DFT results

When SnGeSe4 (P2/m) ((100) in-plane biaxial strain of -1.5%) is calculated with LDA, the calculated band-gap energy is 0.00 eV. We ran GW (G₀W₀@PBE) on hexagonal Ge2Bi2Te5 (P-3m1) and found that its calculated Eg^dir is 0.891 eV. We ran PBEsol on a sheet of FeS (on the lattice of FeSe) (remark: doubtful) and found that its density of states within about 0.2 eV of the Fermi energy is 0.505 states/eV per atom. When CdCl2-type CdBr2 (R-3m) is calculated with HSE06@PBE, the calculated Eg^dir is 3.992 eV. Experimentally, it has an optical gap of 4.96 eV (lowest exciton absorption band). When Ti3Al5 (P4/mmm) is calculated with PBEsol, the calculated band-gap energy is 0.00 eV. When a 2D slab of Sb2SeTe2 (ε_biax = -1.5% in plane) is calculated with HSE06 (remark: doubtful), the VBM depth below vacuum is 4.89 eV. When GeSi2 (Cm) (pressure: 4 GPa) is calculated with mBJ, the harmonic mean of the directional hole effective masses is 0.250 m₀. We ran PBEsol on TiSn3O8 (Immm) and found that its calculated band-gap energy is 1.82 eV. We ran LDA on CrVS4 (P-6m2) (+4.5% shear strain between [11-20] and [0001]) and found that its magnetization M is 0.00 μB/atom. We ran LDA+SOC on Pt3NiGeSi3 (Pm) and found that its density of states within about 0.2 eV of the Fermi energy is 0.286 states/eV per atom. We ran PBEsol on gallium mononitride (GaN) (uniaxial [1-100] strain of +2%) and found that its E(ε) − E(0) is 3.993 meV atom⁻¹ and its uniaxial stress σ (positive in tension) is 5.771 GPa. When InAlO3 (C2/m) is calculated with MACE-MPA-0+D3(BJ) (machine-learned potential), the mean atomic volume is 11.0 Å³/atom. When WGeO4 (P213) is calculated with r2SCAN+rVV10, the ΔHf is -1.89 eV/atom. We ran r2SCAN+D3(BJ) on indium monoantimonide (InSb) (Pmmn) and found that its density of states within about 0.4 eV of the Fermi energy is 0.411 states/eV per atom. We ran PET-OMat-S (machine-learned potential) on vanadium(III) nitride (VN) (P63/mmc) ((0001) in-plane biaxial strain of +0.5%) and found that its mean atomic volume is 8.7 Å³/atom. In the lab, unstrained VN (Fm-3m) shows a volume of 8.79 Å³/atom (diffraction). We ran LDA on GeSi2C3 (P3m1) and found that its density of states within about 0.2 eV of the Fermi energy is 0.218 states/eV per atom. When TiTa2Nb2N5 (C2/m) ((001) in-plane biaxial strain of +1%) is calculated with PBE, the mean atomic volume is 10.8 Å³/atom. When Ge3Si2 (R-3m) (+2.4% biaxial strain in the (0001) plane) is calculated with GFN1-xTB (tight binding), the E(ε) − E(0) is 12.11 meV atom⁻¹ and the mean in-plane stress (negative in compression) is 3.290 GPa. We ran PBEsol+D3 on CaCd2As2 (P-3m1) ((0001)-plane biaxial strain: -1.5%, cell clamped out of plane) and found that its calculated Eg^dir is 0.499 eV. When Si5C3Ge2 (R3m) ((0001) in-plane biaxial strain of +2%) is calculated with PBE, the density of states within about 0.2 eV of the Fermi energy is 0.202 states/eV per atom and the mean in-plane stress (negative in compression) is 3.097 GPa. When Ni3In2 (R-3m) is calculated with PW91, the calculated band-gap energy is 0.00 eV. When cassiterite (tin(IV) oxide) ((001)-plane biaxial strain: +3%, cell clamped out of plane) is calculated with GW (G₀W₀@PBE), the calculated Eg^dir is 1.794 eV. When unstrained SnO2 (P42/mnm) is measured, the band gap is 3.6 eV (bulk). When ZrC2O6 (C222) (pressure: 1.5 GPa) is calculated with r²SCAN, the mean atomic volume is 12.2 Å³/atom. We ran LDA on barium manganese arsenide (BaMn2As2) (I4/mmm) ((110) in-plane biaxial strain of +3%) and found that its calculated band-gap energy is 0.00 eV. Experiment gives unstrained BaMn2As2 (I4/mmm) a band gap of 0.86 eV (single crystal, infrared transmission). When AuCo2Sn (P-6m2) is calculated with PW91, the magnetization M is 0.65 μB/atom. We ran PBE on CuMnSb (F-43m) (remark: not the ground state) and found that its frequency of the lowest Γ-point optical mode (negative values denote imaginary frequencies) is 144.5 1/cm. We ran GLLB-SC on Ga2AlAs3 (Imm2) ((001) in-plane biaxial strain of +3%) and found that its harmonic mean of the directional hole effective masses is 0.136 m₀. When LuHg (Pm-3m) (constrained to the LuAu lattice) is calculated with vdW-DF-cx, the bulk modulus B is 134 GPa. When a 2D slab of ZrPtSe3Te is calculated with LDA (remark: doubtful), the work function φ is 4.74 eV. We ran PET-OMat-S (machine-learned potential) on Ni4TiGeO8 (F-43m) ((111) in-plane biaxial strain of +0.75%) and found that its E(ε) − E(0) is 1.071 meV atom⁻¹ and its mean in-plane stress (negative in compression) is 2.163 GPa. When Ti3VSi4 (Pmmm) is calculated with r²SCAN, the mean atomic volume is 14.0 Å³/atom. We ran r²SCAN on zinc telluride (ZnTe) (pressure: 4 GPa) and found that its mean atomic volume is 26.4 Å³/atom. In experiments on ZnTe (F-43m) at ambient pressure, the volume is 28.08 Å³/atom (diffraction).